DFT results

When unstrained Ni2GeO4 (cubic, Fd-3m) is measured, the ordered moment is 2.2 μB (for Ni, 4.2 K). We ran hybrid DFT (HSE06) on Ni2GeO4 (Fd-3m) (-1.5% uniaxial strain along [110]) and found that its maximum local spin moment is 1.710 μB, its strain energy per atom is 1.833 meV/atom and its uniaxial stress (tension positive) is -3.811 GPa.
We ran DFT (r2SCAN) on monoclinic SrCaIrGaO6 (#8) (uniaxially strained by +1% along [001]) and found that its maximum local spin moment is 1.103 μB, its strain energy per atom is 0.733 meV/atom and its uniaxial stress (tension positive) is 2.203 GPa.
When MnSe (Cmcm) (on the lattice of TiSe) is calculated with hybrid DFT (HSE06), the maximum local spin moment is 4.495 μB.
When tetragonal CuCo4 (#87) is calculated with DFT (PBEsol), the maximum local spin moment is 1.581 μB.
Measurements on Sr3Fe3Si2SbO14 (P321) find an ordered moment of 4.31 μB (for Fe, 1.8 K, neutron powder diffraction). When langasite-type Sr3Fe3Si2SbO14 (uud spin arrangement) is calculated with LDA+U, the maximum local spin moment is 3.683 μB and the energy difference E − E(ferromagnetic start) is -27.77 meV per Fe atom.
We ran DFT (r2SCAN) on V2OH2F2 (C2/c) (+1.2% shear strain between [010] and [001]) and found that its maximum local spin moment is 1.562 μB, its strain energy per atom is 0.334 meV/atom and its shearing stress is 0.816 GPa.
We ran DFT (PBEsol) on scheelite-type SmAsO4 ((001)-plane biaxial strain: +1.6%, cell clamped out of plane) and found that its maximum local spin moment is 4.988 μB, its strain energy per atom is 6.296 meV/atom and its average in-plane normal stress (+ tensile, − compressive) is 4.953 GPa.
We ran DFT (r2SCAN) on tetragonal Mn2AgSnTe4 (#121) (constrained to the Mn2AgSnSe4 lattice) and found that its maximum local spin moment is 3.927 μB.
When cubic Cs2NaCrF6 (#225) is calculated with HLE17, the maximum local spin moment is 2.962 μB.
When rhombohedral CaNi3SiGe3O12 (#148) is calculated with DFT (r2SCAN), the maximum local spin moment is 1.665 μB.
In the lab, RbCoF3 (phase not stated) shows an ordered moment of 3 μB (for Co, 4.2 K). We ran DFT (r2SCAN) on trigonal RbCoF3 (#164) and found that its maximum local spin moment is 2.800 μB.
When hexagonal CsErS2 (#194) is calculated with TASK (remark: not the ground state), the maximum local spin moment is 2.867 μB.
In the lab, Cr2TeO6 (P42/mnm) shows an ordered moment of 2.45 μB (powder, for Cr, 4.2 K, neutron diffraction). When inverse trirutile Cr2TeO6 (ferromagnetic (100) planes stacked antiferromagnetically) is calculated with MS2, the maximum local spin moment is 2.756 μB.
When double perovskite Ba2DySbO6 is calculated with GAM, the maximum local spin moment is 4.690 μB.
We ran DFT (PBEsol) on trirutile Ta2VO6 ((001)-plane biaxial strain: +3%, cell clamped out of plane) (remark: not the ground state) and found that its maximum local spin moment is 2.288 μB, its strain energy per atom is 26.26 meV/atom and its average in-plane normal stress (+ tensile, − compressive) is 11.95 GPa.
We ran vdW-DF-cx on α-O (under 1.5 GPa) and found that its maximum local spin moment is 0.809 μB.